Computed values

LDA run on ScAl2N3 (Cm, no. 8) finished: formation energy per atom = -1.76 eV/atom
HSEsol run on Pb2SeTe (R-3m, no. 166), neutral missing selenium atom (V_Se), 28 atoms per supercell (remark: doubtful) finished: calculated largest eigenvalue gap in the neighborhood of the Fermi level = 0.605 eV [measured: undoped PbSe0.5Te0.5 (alloy, Fm-3m): band gap 0.3 eV (300 K, optical gap)]
PBEsol run on HfTi2Nb3N6 (C2/m, no. 12) finished: average volume per atom = 10.3 Å3/atom
PBE run on cubic Laves phase HfCo2, neutral missing cobalt atom (V_Co), 24 atoms per supercell finished: mean outward displacement of first-shell atoms from the defect site = -0.034 Å, maximum displacement of a host atom from its unrelaxed position = 0.034 Å
r2SCAN+D3(BJ) run on Bi2Sb2STe5 (Cm, no. 8), tin atom occupying an antimony lattice site (Sn_Sb) (site 1 of 2), site fraction 1/6 finished: unit cell dimension a = 7.392 Å, unit cell dimension b = 4.264 Å, cell length c = 20.50 Å, average of the 6 shortest interatomic distances from the doping site = 3.084 Å, change in average atomic volume = -0.325 %
HSE06@PBE run on GaAlAsSb(11-20) slab (P3m1, no. 156), 6.3 Å thick film finished: valence band maximum below the vacuum level = 5.40 eV
PBEsol run on Ga2Al3P3As2 (Cm, no. 8), neutral missing gallium atom (V_Ga) (next to 2 As and 2 P), 30 atoms per supercell, pure elements as reference finished: formation energy = 4.10 eV
PBEsol run on Fe2Co, (010) film, about 8 Å thick ({110} on the underlying cubic axes), with Mn for the outermost Fe finished: nearest-neighbor distance averaged over all atoms = 2.374 Å, thickness d from the bottommost to the topmost atom = 6.042 Å, separation between a replacement atom and the closest atom in the rest of the thin film = 2.381 Å
PBE run on MgTiO3(100) slab (C2/m, no. 12), 12.7 Å thick film finished: nearest-neighbor distance averaged over all atoms = 1.872 Å, separation of the film's two opposite outermost atomic planes = 12.53 Å, separation of the closest pair of atoms = 1.770 Å
PBEsol run on SnGe5N8 (Pm, no. 6) finished: nearest-neighbor distance averaged over all atoms = 1.851 Å, unit cell dimension a = 8.106 Å, unit cell dimension b = 3.139 Å, cell length c = 8.202 Å, conventional unit cell angle β = 119.1 deg, average nearest-neighbor distance around Sn (CN = 4) = 1.992 Å
r2SCAN run on Zr2CN (P4/mmm, no. 123), hafnium atom occupying a zirconium lattice site (Hf_Zr) (next to 5 C and 1 N), doped with 16.7% hafnium finished: density of electronic states g(E) within roughly 0.4 eV on either side of the Fermi level = 0.239 states/eV per atom
HSE06 run on rock-salt PbTe(001) slab, 9.7 Å thick film finished: E_vac − E_CBM = 3.55 eV [measured: PbTe (Fm-3m): electron affinity 4.6 eV]
PBE run on half-Heusler ScAuSn(110) slab (F-43m, no. 216), 16.1 Å thick film finished: surface energy γ = 1.27 J m-2
PBEsol run on HfZr3 (P63/mmc, no. 194), tantalum atom occupying a hafnium lattice site (Ta_Hf), site fraction 1/6 finished: density of electronic states g(E) within roughly 0.4 eV on either side of the Fermi level = 1.065 states/eV per atom
PBE run on BiSb3Se2Te4, two-dimensional crystal finished: valence band maximum below the vacuum level = 5.03 eV
LDA run on TiMoC(11-20) slab (P3m1, no. 156), 6.0 Å thick film finished: density of electronic states g(E) within roughly 0.2 eV on either side of the Fermi level = 0.896 states/eV per atom